Calculated properties

Within HSE, Ge₇Sb (space group R3m, no. 160) (remark: doubtful: the cell is unstable against strain in DFT) is found to have a compression modulus of 77 GPa.

Within HSE, PtSeO4 (space group Cmcm) is found to have a calculated energy band gap of 1.60 eV.

Hf4Ta3MoGe4 (space group Pm) was studied in r²SCAN, where its Mo–neighbour distance averaged over the 6 closest atoms equals 2.676 angstrom and its Ta–neighbour distance averaged over the 6 closest atoms equals 2.697 angstrom.

the ScAgSn (11-20) surface (space group P-6m2, no. 187) (11.7 Å film) was studied in GGA-PBEsol, where its optical absorption of the free-standing film at λ = 589 nm equals 19.77 % and its optical absorption of the free-standing film at λ = 193 nm equals 12.84 %.

Within rev-vdW-DF2, a 2D sheet of BiBr₃ (bismuth bromide) (space group P2₁/c, no. 14) (1 layer) is found to have a conduction band minimum below the vacuum level of 4.41 eV.

Within HSE06+D3(BJ), an As-for-S substitution (AsS) (site 3 of 8) in NbWS₄ (space group R3m, no. 160) (1 in 24) (remark: doubtful: this method may have relaxed the cell to another structure than the given one) is found to have a substitution energy of 2.42 eV.

In experiments on AgAlO2 (Pna21), the band gap is 2.8 eV (powder). Within AM05, AgAlO₂ (silver aluminate) (space group P6₃/mmc, no. 194) is found to have a calculated largest E_g near the Fermi energy of 1.567 eV and a calculated E_LUMO − E_HOMO of 1.567 eV.

Within HISS+SOC, Cs₂SnCl₃Br (space group I4mm, no. 107) is found to have a calculated energy band gap of 2.19 eV.

Within r²SCAN+D3(BJ)+SOC, an Au-for-Ag substitution (AuAg) in YAg₂Al (space group Fm-3m, no. 225) (1 in 32) is found to have a substitution energy of -0.93 eV.

Within r²SCAN, Zr₄GaSnC₂ (space group P-6m2, no. 187) is found to have a unit-cell parameter a of 3.356 angstrom, a lattice constant c of 14.38 angstrom, a ρ of 6.836 g/cc, a ⟨d_NN⟩ of 2.491 angstrom and a shortest interatomic distance of 2.307 angstrom.

A Sb-for-Ge substitution (SbGe) (site 1 of 4) in LaYNi₂Ge₄ (space group C2, no. 5) (1 in 16) was studied in r²SCAN, where its unit-cell parameter a equals 4.249 angstrom, its b lattice parameter equals 16.80 angstrom, its lattice constant c equals 4.201 angstrom, its average bond length at the dopant site (4 nearest neighbors) equals 2.491 angstrom and its per-atom volume change ΔV/V_0 equals 1.543 %.

the Pd₆SnSb₂ (10-10) surface (space group P-62m, no. 189) (12.9 Å film) was studied in r²SCAN, where its WF equals 4.62 eV.